compound  space group  case  functional  remark  result  experiment
RhYH<sub>6</sub>  R-3m, #166  -  DFT-PBEsol  -  Hill-averaged shear modulus G<sub>H</sub> 50.98 GPa; Young's modulus (Voigt–Reuss–Hill average) 127.2 GPa; stiffness matrix element C11 172.8 GPa; stiffness matrix element C12 47.06 GPa; stiffness matrix element C13 48.25 GPa  -
NbBiO<sub>4</sub>  P2/c, #13  -  DFT-PBEsol  -  enthalpy of formation -2.23 eV per atom  -
InBAsSb  P4/mmm, #123  -  DFT-PBEsol  -  bulk modulus K 80 GPa  -
YPb<sub>3</sub>Te<sub>4</sub>  Cmmm, #65  -  DFT-PBEsol  -  atomic volume 32.7 Å^3/atom  -
PdNaCsSi<sub>2</sub>  P-6m2, #187  -  DFT (r2SCAN)  -  bulk modulus K 22 GPa  -
AuNi<sub>2</sub>Ti  P4/mmm, #123  -  RPA@r²SCAN  -  enthalpy of formation -0.25 eV per atom  -
InPd<sub>2</sub>Hf  P4/mmm, #123  +0.75% uniaxial deformation along [100]  DFT (r2SCAN)  -  c 6.378 Å; D<sub>calc</sub> 11.59 g/cm³; mean nearest-neighbour distance 2.833 Å; minimum first-shell distance around In 2.946 Å; distance from In to its farthest first-shell neighbor 3.392 Å; mean lateral strain ε<sub>lat</sub> -0.303 %  -
Sn<sub>4</sub>NiGdGe<sub>2</sub>  R-3m, #166  -  PBEsol+DMFT  4f levels left out  computed bandgap 0.00 eV  -
Pt<sub>4</sub>Ba<sub>2</sub>GeSb<sub>3</sub>  P-4m2, #115  +2.4% biaxial strain parallel to (110)  LAK  doubtful  electronic density of states near the Fermi level (within about 0.2 eV) 0.534 states/eV per atom  -
NaSbSe2  C2/c  on the lattice of NaSbS2  MACE-MPA-0 (machine-learned potential)  -  bulk modulus K 33 GPa  -
Ag2UF6  P-62m  -  SevenNet-0 (machine-learned potential)  -  wavenumber of the lowest-lying optical phonon at the Brillouin zone centre (negative if imaginary) 24.88 cm-1  -
Y2AsBi  P4/mmm  -  RPA@r²SCAN  -  enthalpy of formation -1.34 eV per atom  -
Cu<sub>2</sub>BiLaO<sub>4</sub>  P-3m1, #164  at the lattice parameters of LaYCu<sub>2</sub>O<sub>4</sub>  DFT-PBEsol  -  stiffness matrix element C44 0.22 GPa  -
Hf4NbCrN6  Amm2  -  DFT-PBEsol  doubtful: two programs disagree under PBEsol  spin polarization near the Fermi level 16.79 %; highest spin moment of any atom 2.204 μB  -
Sn<sub>8</sub>GeSi<sub>7</sub>  P-4, #81  -  DFT (r2SCAN)  -  lattice parameter along the a axis 6.008 Å; c 12.01 Å; D<sub>calc</sub> 4.669 g/cm³; mean nearest-neighbour distance 2.527 Å  -
AlHgNb<sub>4</sub>C<sub>2</sub>  P-6m2, #187  -  optB88-vdW  -  computed bandgap 0.00 eV  -
Ag2SnCl6  R-3  -3% biaxial strain in the (0001) plane  r²SCAN+D3(BJ)  doubtful  direction-averaged hole mass m<sub>h</sub> (harmonic mean) 1.871 m0  -
VSe2  P-3m1  spins alternating (10-11) planes  rev-vdW-DF2  -  atomic volume 19.6 Å^3/atom  -
As2SSe2  C2/m  at 1 GPa  rMS-RPBEl  -  direction-averaged hole mass m<sub>h</sub> (harmonic mean) 0.430 m0; median energy of optical excitations 2.881 eV  -
trirutile Ta<sub>2</sub>ZnO<sub>6</sub>  -  -  TPSS  -  median energy of optical excitations 6.489 eV  -
Ni<sub>2</sub>Pt<sub>4</sub>VTa  C222, #21  -  DFT-PBEsol  -  total magnetic moment per atom 0.05 Bohr magnetons per atom  -
Zr3Ti2VNi2  C2  -  SG4  -  atomic volume 16.3 Å^3/atom  -
Hg<sub>3</sub>Pb<sub>4</sub>S<sub>6</sub>Se  R3m, #160  -  DFT (r2SCAN)  -  enthalpy of formation -0.33 eV per atom  -
FeCuO<sub>2</sub>  P6<sub>3</sub>/mmc, #194  ↑↓↑↓ spin order  LDA (VWN)  -  total magnetic moment per atom 0.00 Bohr magnetons per atom  FeCuO2 (delafossite, rhombohedral, R-3m): saturation moment per atom = 1.25 μB (powder, in a saturating field, 8 K, pulsed-field magnetization)
CrMg<sub>3</sub>N<sub>4</sub>  C2/m, #12  -  MACE-MPA-0 (machine-learned potential)  -  enthalpy of formation -0.74 eV per atom  -
ZnNi<sub>9</sub>P<sub>2</sub>  P4/mmm, #123  -  PBEsol+DMFT  -  maximum dynamically screened moment of a d shell in the paramagnetic state 0.178 μB; largest instantaneous d-shell magnetic moment 1.016 μB; quasiparticle mass enhancement 1.616  -
C<sub>28</sub>H<sub>14</sub>O<sub>6</sub>  P2<sub>1</sub>/c, #14  at 2 GPa  MVS  -  computed lowest direct bandgap 0.672 eV  -
YAl2CNO  No. 166  -  MACE-MPA-0+D3(BJ) (machine-learned potential)  -  bulk modulus K 162 GPa  -
orthorhombic OsB<sub>2</sub>  Pmmn, #59  -  DFT (r2SCAN)  -  computed bandgap 0.00 eV  band gap = 0 eV (a metal, no gap)
AlMoGe  I4mm, #107  -  DFT (r2SCAN)  -  enthalpy of formation -0.18 eV per atom  -
Lu<sub>2</sub>Br<sub>5</sub>  P2<sub>1</sub>/m, #11  -1.5% uniaxial deformation along [010]  rVV10  doubtful: the average over energy may be far from the value at the Fermi level itself, and can even change the other way  electronic density of states near the Fermi level (within about 0.4 eV) 0.365 states/eV per atom  -
C4H4O2  P-1  -  r²SCAN+D3(BJ)  doubtful  direction-averaged hole mass m<sub>h</sub> (harmonic mean) 3.321 m0  -